First-principles data

formula & space group & case & theory & remark & result & measured \\
\hline
orthorhombic NiP (nickel monophosphide) & Pbca, orthorhombic & (010) face & the study of adsorption in HSE06+D4 (starting from r2SCAN's structures) & - & energy of adsorption of hydrogen from D4-corrected HSE06 -0.54 eV; ΔE_ads(CO) at the HSE06-D4 level -1.01 eV; E_ads(H) − E_ads(CO) (HSE06+D4) 0.47 eV & - \\
trigonal HfGeSb6Te12 & P3m1, trigonal & - & r2SCAN+rVV10 & - & magnetic moment per atom 0.0 Bohr magnetons per atom & - \\
YSc3O6 & P21/m & - & r2SCAN meta-GGA & - & bulk modulus B0 182 GPa & - \\
tetragonal Pt2AuAl & P4/mmm, tetragonal & (001) face & r2SCAN meta-GGA & - & surface energy per unit area 1.2 J/m^2 & - \\
monoclinic CuZn2GaTe4 & Pc, monoclinic & - & r2SCAN meta-GGA & - & E_f -0.4 eV/atom & - \\
rhombohedral BaPbScTaO6 & R3m, rhombohedral & - & r2SCAN meta-GGA & - & mean atomic volume 14 Å^3/atom & - \\
triclinic AgSc15O16(SeO3)8 & P1, triclinic & - & r2SCAN meta-GGA & - & modulus of elasticity in tension 128 GPa & - \\
monoclinic ZrSb3 & P21/m, monoclinic & (001) face & r2SCAN+D3 & - & surface energy per unit area 0.2 J/m^2 & - \\
tetragonal KSr3Ir2Ta2O12 & P42/n, tetragonal & - & DFT (PBEsol) & - & mean atomic volume 12 Å^3/atom & - \\
cubic ScIn3O6 & Ia-3, cubic & - & r2SCAN meta-GGA & - & bulk modulus B0 170 GPa & - \\
rhombohedral Ag2Mn(CO3)2 & R-3, rhombohedral & - & r2SCAN+U+rVV10 & - & E_f -1.3 eV/atom & - \\
tetragonal Hf14Os20Ga11 & I4/m, tetragonal & - & r2SCAN meta-GGA & - & rigidity modulus 129 GPa; modulus of elasticity in tension 325 GPa & - \\
triclinic Mg3Fe8Cr(SO4)8F8 & P-1, triclinic & - & r2SCAN+U & the magnetic order is undecided & magnetic moment per atom 0.1 Bohr magnetons per atom & - \\
monoclinic BiO2 (bismuth dioxide) & C2/c, monoclinic & - & HSE06 hybrid DFT & - & mean atomic volume 15 Å^3/atom & volume = 13.98 Å³/atom (diffraction) \\
rhombohedral LaTaN2 & R-3m, rhombohedral & - & r2SCAN meta-GGA & - & magnetic moment per atom 0.0 Bohr magnetons per atom & - \\
monoclinic Li4CaMg2Si2N6 & C2/m, monoclinic & - & r2SCAN meta-GGA & - & calculated energy band gap 3.8 eV & - \\